DFT results

When Tl3Ge2Br2Cl5 (I4/mmm) is calculated with HSE, the theoretical band gap is 1.72 eV. When Al2 Ga3 V4 (C2/m, no. 12) is calculated with r²SCAN, the theoretical band gap is 0.00 eV. We ran HSE on Br4 Ge1 Rb2 (I4/mmm, no. 139) and found that its theoretical band gap is 1.55 eV. We ran r²SCAN on Fe2 Mo1 Pt9 (P4/mmm, no. 123) and found that its theoretical band gap is 0.00 eV. When Hg1 Na4 Se3 (Cc, no. 9) is calculated with r²SCAN+rVV10, the theoretical band gap is 1.64 eV. When Mo1 O7 P2 (P2<sub>1</sub>/c, no. 14) is calculated with r²SCAN+U, the theoretical band gap is 1.63 eV. When As2 O6 U1 (C2/m, no. 12) is calculated with HSE, the theoretical band gap is 3.08 eV. When forsterite (Mg<sub>2</sub>SiO<sub>4</sub>) is calculated with GW (G₀W₀@r²SCAN), the theoretical band gap is 8.39 eV. Experimentally, it has a band gap of 8.7 eV (forsterite, 300 K, normal-incidence specular reflectance). When Li1 Ni1 O2 (C2/m, no. 12) is calculated with HSE, the theoretical band gap is 2.15 eV. As measured, Li1 Ni1 O2 (R-3m) has a band gap of 0.4 eV (powder). When As1 Hf2 (Pnma, no. 62) is calculated with r²SCAN, the theoretical band gap is 0.00 eV. When F4 Mn1 Sr1 (Cmc2<sub>1</sub>, no. 36) is calculated with HSE, the theoretical band gap is 4.94 eV. We ran HSE on Al1 Bi1 O3 (C2/c, no. 15) and found that its theoretical band gap is 3.43 eV. When Np1 O4 Pa1 (P4/mmm, no. 123) is calculated with HSE, the theoretical band gap is 0.27 eV. We ran r²SCAN on Ac1 B4 Co4 Y1 (P4/mmm, no. 123) and found that its theoretical band gap is 0.00 eV. When C9H11N3O2S (P-1) is calculated with HSE, the theoretical band gap is 3.27 eV. We ran HSE on Bi1 Mg1 P1 Sr2 (Cmc2<sub>1</sub>, no. 36) and found that its theoretical band gap is 1.34 eV. When Ge1 O5 Sr1 Ti1 (P2<sub>1</sub>/c, no. 14) is calculated with HSE, the theoretical band gap is 4.58 eV. When Ba1 Cu2 F8 (I-4, no. 82) is calculated with HSE, the theoretical band gap is 4.03 eV. We ran HSE on NaMnSi<sub>2</sub>O<sub>6</sub> clinopyroxene and found that its theoretical band gap is 2.95 eV. When Ce4CIBr4 (C2/m) is calculated with HSE, the theoretical band gap is 0.00 eV. We ran r²SCAN on Rh12 Si7 Sr2 (P-6, no. 174) and found that its theoretical band gap is 0.00 eV. We ran r²SCAN+rVV10 on F6 Pa1 Pd1 (P-1, no. 2) and found that its theoretical band gap is 0.60 eV. We ran r²SCAN+rVV10 on Cl4 H1 K5 (R-3m, no. 166) and found that its theoretical band gap is 4.04 eV. When K7 Na1 O6 Zn2 (P-1, no. 2) is calculated with r²SCAN, the theoretical band gap is 2.26 eV. We ran HSE on K2PaSbO6 (P4/mmm) and found that its theoretical band gap is 4.00 eV. We ran HSE on Cr2 O8 Sr3 (P-1, no. 2) and found that its theoretical band gap is 2.16 eV. We ran GW (G₀W₀@r²SCAN) on F6 Hg3 S2 Si1 (P-3m1, no. 164) and found that its theoretical band gap is 5.16 eV. When palmierite-type Sr<sub>3</sub>V<sub>2</sub>O<sub>8</sub> is calculated with HSE, the theoretical band gap is 5.29 eV. As measured, it has a band gap of 3.75 eV (powder, UV-vis diffuse reflectance). When F6 Sn1 Sr1 (P312, no. 149) is calculated with HSE, the theoretical band gap is 8.05 eV. We ran r²SCAN+rVV10 on Ca1 Fe1 P1 (P4/nmm, no. 129) and found that its theoretical band gap is 0.00 eV. When Sc2Rh4ZnIn (R-3m) is calculated with r²SCAN, the theoretical band gap is 0.00 eV. When SrZrP2 (R-3m) is calculated with HSE, the theoretical band gap is 0.00 eV.